layered hexagonal AlN with buckling suppressed by constraint, epitaxial constraint: wurtzite-phase (0001), biaxial strain -2% by DFT (LDA) (remark: not checked against measurements) -> lattice constant a 3.027 Å, lattice constant c 4.448 Å
Mg and Ge co-doped wurtzite AlN (12.5% and 12.5% of cation sites, respectively), stress-free, Al$_{36}$Mg$_{6}$Ge$_{6}$N$_{48}$ SQS supercell, one configuration by DFT (LDA) (remark: not checked against measurements) -> lattice constant a 3.121 Å, lattice constant c 4.997 Å
PtLi (space group P$\bar{6}$m2) by DFT (PBEsol) -> lattice constant a 2.7194 Å, lattice constant c 4.2039 Å; vs lab value: a = 2.728, c = 4.226 Å (diffraction)
polar orthorhombic (Pca21) ZrO2 with Sm on 18.8% of the cation sites and compensating vacancies on 4.69% of the O sites, stress-free, one quasi-random Zr26Sm6O61 cell by r²SCAN+rVV10 (remark: not checked against measurements; the polar phase is strongly distorted) -> lattice constant a 5.270 Å, lattice constant b 5.160 Å, lattice constant c 5.185 Å
Ca and Ti co-doped wurtzite AlN (16.7% and 16.7% of cation sites, respectively), stress-free, Al$_{32}$Ca$_{8}$Ti$_{8}$N$_{48}$ SQS supercell, one configuration by hybrid DFT (HSE06) (remark: not checked against measurements) -> lattice constant a 3.250 Å, lattice constant c 5.099 Å
(Al, Ta) co-doped rutile TiO$_{2}$ with 1 Al and 1 Ta on Ti sites in 8 formula units, lowest-energy configuration found, (101) film coherently strained to IrO$_{2}$, space group P1, ideal rutile axes by r²SCAN+rVV10 (remark: not checked against measurements; for one orientation of the dopants) -> lattice constant a 4.625 Å, lattice constant b 4.474 Å, lattice constant c 2.965 Å, volume per formula unit 30.68 Å³, largest deviation of a cell angle from 90° 0.4 degrees
layered hexagonal (held flat) AlN with Sc on 25% of the cation sites, stress-free, one quasi-random Al36Sc12N48 cell by DFT (LDA) -> lattice constant a 3.374 Å, lattice constant c 4.200 Å
w-GaN:B with B at 16.7% of cation sites, stress-free, Ga$_{40}$B$_{8}$N$_{48}$ SQS supercell, one configuration by DFT (LDA) (remark: not checked against measurements) -> lattice constant a 3.049 Å, lattice constant c 4.984 Å
AlAs (space group F$\bar{4}$3m) by DFT (PBEsol) -> lattice constant a 5.675 Å; vs lab value: a = 5.661 Å (cubic, 300 K)
wurtzite GaN with La on 33.3% of the cation sites, (0001) film at +1% biaxial strain, one quasi-random Ga32La16N48 cell by r²SCAN+rVV10 (remark: not checked against measurements) -> lattice constant a 3.466 Å, lattice constant c 5.467 Å
cation-codoped polar orthorhombic ZrO$_{2}$ containing Ba (6.25% of cation sites) and W (6.25% of cation sites), stress-free, Zr$_{28}$Ba$_{2}$W$_{2}$O$_{64}$ SQS supercell, one configuration by DFT (r2SCAN) (remark: not checked against measurements; the polar phase is strongly distorted) -> lattice constant a 5.361 Å, lattice constant b 5.131 Å, lattice constant c 5.161 Å
orthorhombic Pca2₁ Hf$_{0.5}$Zr$_{0.5}$O$_{2}$, (011) film, -2% biaxial strain, one Hf$_{16}$Zr$_{16}$O$_{64}$ SQS by DFT (PBEsol) (remark: not checked against measurements) -> lattice constant a 5.137 Å, lattice constant b 5.042 Å, lattice constant c 5.049 Å
wurtzite GaN with Lu on 33.3% of the cation sites, (0001) film at -2% biaxial strain, one quasi-random Ga32Lu16N48 cell by DFT (r2SCAN) (remark: not checked against measurements) -> lattice constant a 3.298 Å, lattice constant c 5.387 Å
layered hexagonal AlN co-doped with 25 cat% Zn and 25 cat% Hf, held flat, stress-free, Al$_{24}$Zn$_{12}$Hf$_{12}$N$_{48}$ SQS supercell, one configuration by DFT (r2SCAN) (remark: not checked against measurements) -> lattice constant a 3.452 Å, lattice constant c 4.399 Å
Heusler AlHfPd$_{2}$ by DFT (r2SCAN) (remark: the lattice has imaginary phonons at 295 K in one or more functionals) -> lattice constant a 6.3861 Å; vs lab value: a = 6.37 Å (L2_1, polycrystal, powder XRD Rietveld)
zinc blende GaN doped with Hf on 12.5% of cation sites, charge-compensated by cation vacancies on 4.17% of cation sites, stress-free, Ga$_{40}$Hf$_{6}$N$_{48}$ SQS supercell, one configuration by DFT (PBEsol) (remark: not checked against measurements) -> lattice constant a 4.536 Å
layered hexagonal AlN co-doped with 4.17 cat% Ca and 2.08 cat% V, held flat, stress-free, Al$_{45}$Ca$_{2}$VN$_{48}$ SQS supercell, one configuration by DFT (r2SCAN) (remark: not checked against measurements) -> lattice constant a 3.322 Å, lattice constant c 4.182 Å
PbGa$_{5}$Ba$_{5}$ (space group P$\bar{6}$m2) by DFT (r2SCAN) -> lattice constant a 6.053 Å, lattice constant c 10.928 Å; vs lab value: a = 6.018, c = 10.915 Å (diffraction)
NaCl-type GaN with 8.33% Ca and 8.33% Zr substitution on the cation sublattice, stress-free, Ga$_{40}$Ca$_{4}$Zr$_{4}$N$_{48}$ SQS supercell, one configuration by DFT (LDA) (remark: not checked against measurements) -> lattice constant a 4.340 Å
a (100) superlattice of rutile TiO2 and SnO2, 3 and 3 cation planes in turn, stress-free, space group P2, the ideal rutile cell's axes by r²SCAN+rVV10 (remark: not checked against measurements) -> lattice constant a 4.678 Å, lattice constant b 4.663 Å, lattice constant c 3.089 Å, volume per formula unit 33.69 Å³, largest deviation of a cell angle from 90° 0.1 degrees
w-GaN:Gd with Gd at 8.33% of cation sites, (0001) film, +2% biaxial strain, one Ga$_{44}$Gd$_{4}$N$_{48}$ SQS by r²SCAN+rVV10 (remark: not checked against measurements) -> lattice constant a 3.300 Å, lattice constant c 5.154 Å
polar orthorhombic (Pca21) ZrO2 with Be on 3.12% of the cation sites and compensating vacancies on 1.56% of the O sites, stress-free, one quasi-random Zr31BeO63 cell by DFT (r2SCAN) (remark: not checked against measurements) -> lattice constant a 5.286 Å, lattice constant b 5.089 Å, lattice constant c 5.089 Å
zinc blende GaN with Zn on 25% of the cation sites and Zr on 25% of the cation sites, stress-free, one quasi-random Ga24Zn12Zr12N48 cell by DFT (PBEsol) (remark: not checked against measurements) -> lattice constant a 4.633 Å
w-Al$_{0.75}$Sc$_{0.25}$N:Ga with Ga at 8.33% of cation sites, stress-free, Al$_{32}$Sc$_{12}$Ga$_{4}$N$_{48}$ SQS supercell, one configuration by DFT (LDA) -> lattice constant a 3.204 Å, lattice constant c 4.974 Å
layer-doped Pca21 HfO$_{2}$ (La cation fraction 6.25%, adjacent cation planes parallel to the ab plane filled in succession, charge compensated by vacancies on 1.56% of the O sublattice), relaxed lattice, Hf$_{30}$La$_{2}$O$_{63}$ simulation cell by DFT (r2SCAN) (remark: not checked against measurements) -> lattice constant a 5.270 Å, lattice constant b 5.065 Å, lattice constant c 5.093 Å
w-Al$_{0.67}$Sc$_{0.33}$N:Y with Y at 2.08% of cation sites, stress-free, Al$_{31}$Sc$_{16}$YN$_{48}$ SQS supercell, one configuration by DFT (PBEsol) (remark: not checked against measurements) -> lattice constant a 3.284 Å, lattice constant c 4.977 Å
wurtzite AlN with Zr on 6.25% of the cation sites and compensating vacancies on 2.08% of the cation sites, (0001) film at 0% biaxial strain, one quasi-random Al44Zr3N48 cell by r²SCAN+rVV10 (remark: not checked against measurements) -> lattice constant a 3.149 Å, lattice constant c 4.957 Å
Pb (space group Fm-3m) by DFT (r2SCAN) (remark: the lattice has imaginary phonons at 295 K in one or more functionals) -> lattice constant a 4.9944 Å; vs lab value: a = 4.95 Å (298 K, bulk)
PdLi$_{2}$ (space group P6/mmm) by RPBE (remark: the lattice has imaginary phonons at 295 K in one or more functionals) -> lattice constant a 4.3122 Å, lattice constant c 2.7453 Å; vs lab value: a = 4.227, c = 2.732 Å (diffraction)
Zn and Ti co-doped wurtzite AlN (25% and 25% of cation sites, respectively), stress-free, Al$_{24}$Zn$_{12}$Ti$_{12}$N$_{48}$ SQS supercell, one configuration by DFT (PBEsol) (remark: not checked against measurements) -> lattice constant a 3.193 Å, lattice constant c 5.059 Å
Hf-doped wurtzite AlN with Hf on 6.25% of cation sites and charge-compensating vacancies on 2.08% of cation sites, (0001) film, -2% biaxial strain, one Al$_{44}$Hf$_{3}$N$_{48}$ SQS by r²SCAN+rVV10 (remark: not checked against measurements) -> lattice constant a 3.076 Å, lattice constant c 5.058 Å
BaSnO$_{3}$ with the perovskite structure, (111) layer biaxially strained by -2%, R$\bar{3}$m space group, pseudocubic axes a, b, c sorted from shortest to longest by r²SCAN+rVV10 (remark: not checked against measurements) -> lattice constant a 4.084 Å, lattice constant b 4.084 Å, lattice constant c 4.084 Å, volume per formula unit 68.08 Å³, mean bond angle at the anions that join octahedra 180.0 degrees, largest deviation of a cell angle from 90° 1.3 degrees